Simulation summary

Boltzmann equation in PET-MAD, on a structure that the potential relaxed and DFT didn't gives MgHBr (C2/m, no. 12) (temperature: 300) a relative weight of the Wigner coherence term in κ$_{lat}$ at 300 K (BTE with an ML interatomic potential) of 3.00 %, a proportion of heat-carrying phonon scattering due to 4-phonon interactions at 300 K (Peierls-Boltzmann equation, machine-learning force field) of 5.0 %, a phonon MFP at 50% of cumulative κ$_{L}$ at 300 K from the Boltzmann transport equation with an MLIP of 24.7 nm, an aa component of the lattice thermal conductivity tensor at 300 K (phonon Boltzmann equation, ML interatomic potential) of 5.01 W/m·K, a bb component of the lattice thermal conductivity tensor at 300 K (BTE with MLIP force constants) of 6.44 W/m·K and a c-axis κ$_{lat}$ at 300 K from Boltzmann transport with a machine-learned force field of 1.29 W/m·K.

When Fe3Ge (P63/mmc) is measured, the volume is 12.21 Å³/atom (diffraction). revTPSS predicts that Fe3Ge (Pm-3m) has a volume of 11.5 Å³/atom.

r2SCAN predicts that V$_{2}$Au$_{3}$N (P$\bar{3}$m1, no. 164) has a volume of 14.0 Å³/atom.

Experiment gives HfGeTe (P4/nmm) a volume of 21.22 Å³/atom (diffraction). r2SCAN+rVV10 predicts that HfGeTe (P4/nmm, no. 129) has a volume of 22.9 Å³/atom.

r2SCAN gives Sc$_{2}$O$_{3}$ (Pna2$_{1}$, no. 33) a minimum principal strain per unit electric field along the polar axis of -17.1 pC/N, a maximum thickness-shear electromechanical coupling coefficient k² of 11.7 %, a highest e$_{31}$,f of a substrate-clamped film of 1.57 C/m2 and a (e$_{31}$,f²/ε)_max of 14.6 GPa.

HSE06 gives KVMoO$_{6}$ (Cm, no. 8) a calculated E$_{g}$ of 3.97 eV.

r2SCAN gives the (010) MgB$_{2}$C$_{2}$ surface (Pnnm, no. 58) (remark: may be polar) a γ$_{surf}$ of 1.82 J m⁻².

r2SCAN gives the (011) WB$_{6}$O$_{12}$ surface (Pnnm, no. 58) a γ$_{surf}$ of 0.61 J m⁻².

Boltzmann equation in PET-MAD, on a structure that the potential relaxed and DFT didn't gives CuGaO$_{2}$ (R$\bar{3}$m, no. 166) (temperature: 300) a relative weight of the Wigner coherence term in κ$_{lat}$ at 300 K (BTE with an ML interatomic potential) of 1.00 %, a proportion of heat-carrying phonon scattering due to 4-phonon interactions at 300 K (Peierls-Boltzmann equation, machine-learning force field) of 16.0 %, a phonon MFP at 50% of cumulative κ$_{L}$ at 300 K from the Boltzmann transport equation with an MLIP of 64.1 nm, an aa component of the lattice thermal conductivity tensor at 300 K (phonon Boltzmann equation, ML interatomic potential) of 17.11 W/m·K, a bb component of the lattice thermal conductivity tensor at 300 K (BTE with MLIP force constants) of 17.11 W/m·K and a c-axis κ$_{lat}$ at 300 K from Boltzmann transport with a machine-learned force field of 37.06 W/m·K.

r2SCAN gives Li$_{2}$La$_{2}$Pr$_{4}$Ga (I4mm, no. 107) a heat of formation of -0.13 eV atom⁻¹.

r2SCAN predicts that BaCu$_{2}$TiTe$_{4}$ (P3$_{1}$21, no. 152) has a shear modulus μ of 15 GPa and a Young's modulus of 41 GPa.

r2SCAN+rVV10 predicts that In3O4 (Fd-3m) has a volume of 14.1 Å³/atom.

r2SCAN gives V3C8O6 (P-31m) a volume of 10.3 Å³/atom.

r2SCAN+rVV10 predicts that La$_{7}$Po$_{8}$ (Fm$\bar{3}$m, no. 225) has a heat of formation of -1.51 eV atom⁻¹.

r2SCAN, with independent particles gives hexagonal NbSi$_{2}$ (gap: HSE06, wavelength: 365, period: 100, width: 30, height: 200) a film refractive index at 365 nm of 3.96 and an imaginary refractive index k of the film at 365 nm of 2.60.

r2SCAN+U predicts that Na$_{2}$NiHfO$_{4}$ (P2/m, no. 10) has a D$_{calc}$ of 6.36 g cm⁻³ and an energy relative to the most stable decomposition products of 40 meV atom⁻¹.

r2SCAN, from the Fermi surface gives Ti$_{4}$Mo$_{3}$ (R$\bar{3}$, no. 148) a mean plasma energy ħω_p of 3.08 eV.

r2SCAN+rVV10 predicts that LiMgAuAl2O5 (P21/m) has a volume of 9.5 Å³/atom.

r2SCAN predicts that KCaCu$_{2}$H$_{6}$ (Fm$\bar{3}$m, no. 225) has a D$_{calc}$ of 3.67 g cm⁻³, an energy relative to the most stable decomposition products of 81 meV atom⁻¹, a cohesion energy of 2.69 eV atom⁻¹ and a total DOS at the Fermi energy of 0.11 per eV per atom.

r2SCAN predicts that the (01$\bar{1}$2) Nd$_{3}$ON$_{2}$ surface (P$\bar{3}$m1, no. 164) has a γ$_{surf}$ of 1.14 J m⁻².

Experimentally, CdTiO3 (Pnma) has a band gap of 2.8 eV (powder, diffuse reflectance). r2SCANh predicts that CdTiO$_{3}$ (Pmc2$_{1}$, no. 26) has a calculated E$_{g}$ of 3.71 eV.

When TiNiGe (NiTiSi type, Pnma) is measured, the density is 7.11 g/cm³ (293 K, X-ray density, X-ray diffraction). PBEsol gives half-Heusler TiNiGe (F$\bar{4}$3m, no. 216) a D$_{calc}$ of 6.81 g cm⁻³ and an energy relative to the most stable decomposition products of -91 meV atom⁻¹.

r2SCAN gives PdGeO$_{4}$ (P2/m, no. 10) a D$_{calc}$ of 6.75 g cm⁻³, an energy relative to the most stable decomposition products of 38 meV atom⁻¹ and a cohesion energy of 4.29 eV atom⁻¹.

the bands' velocities (r2SCAN, with PBEsol's spin-orbit correction) predicts that Hf3ZrB6 (Amm2) (spin-orbit: if heavy) has a r²SCAN intraband plasma frequency with spin-orbit coupling correction, if any of 4.13 eV.